Calculated properties

| formula | symmetry | case | method | remark | result | experiment |
|---|---|---|---|---|---|---|
| delta-Ni₂Si | - | - | r²SCAN0 | - | cell length a 5.041 Å; b 3.616 Å; length of lattice vector c 6.876 Å | a = 4.99, b = 3.72, c = 7.03 Å (diffraction, on the paper's own axes) |
| Sr2InNbO6 | P21/c | - | HSE06 | - | static relative permittivity 26.1 | Sr2InNbO6 (phase not stated): static permittivity = 26 (ceramic, microwave frequency) |
| LaPd2As2 | I4/mmm | - | rVV10 | - | E_f -0.83 eV/atom | - |
| Bi1 Te2 Tl1 | R3̄m | - | HSEsol | - | computed band-gap energy 0.57 eV | - |
| orthorhombic SiS₂ | Ibam | - | RPBE | it relaxed far from the starting structure | cell length a 6.958 Å; b 12.339 Å; length of lattice vector c 5.627 Å | a = 5.564 Å (structure determination, on the paper's own axes) |
| B3 Ca4 La1 O10 | Cm | - | revPBE+D3 | - | bulk elastic modulus 95 GPa | - |
| α-FeP₄ | P2₁/c | - | rev-vdW-DF2 | - | mean atomic volume 14.4 Å³/atom | FeP4 (C2221): volume = 14.13 Å³/atom (diffraction) |
| Te1 Tl2 | C2/c | - | revPBE+D3 | - | E_f -0.26 eV/atom | formation enthalpy = -19.2 kcal/mol (298 K) |
| CdI2-type VCl₂ | P3̄m1 | - | r²SCAN+D3 | - | E_f -1.73 eV/atom | formation enthalpy = -1.56 eV/atom (298 K) |
| GaNb4S8 | F-43m | - | PBEsol | - | mean atomic volume 18.8 Å³/atom | volume = 19.14 Å³/atom (293 K, diffraction) |
| Fe2 Ge1 O4 | Fd3̄m | structure optimized with r2SCAN+U | HSE06 | - | computed band-gap energy 2.20 eV | optical gap = 2.3 eV (spinel, single crystal, approximate, optical absorption edge) |
| spinel CuRh2S4 | Fd-3m | - | PBE+D3 | - | mean atomic volume 16.6 Å³/atom | volume = 16.76 Å³/atom (diffraction) |
| zinc-blende ZnSe | F-43m | on the r2SCAN structure | AFQMC, under hydrostatic pressure | in a supercell of 8 atoms, carried to the infinite crystal by the RPA | bulk elastic modulus 73 GPa | bulk modulus = 62.4 GPa (zincblende) |
| rutile-type CoF₂ | - | - | vdW-DF2 | - | mean atomic volume 12.5 Å³/atom | volume = 11.69 Å³/atom (diffraction) |
| Ni3Si | Pm-3m | - | BEEF-vdW | - | E_f -0.42 eV/atom | formation enthalpy = -149 kJ/mol (298 K) |
| CsH2PO4 | P21/m | - | vdW-DF3-opt2, Reuss's bound, as under hydrostatic pressure | - | bulk elastic modulus 24 GPa | - |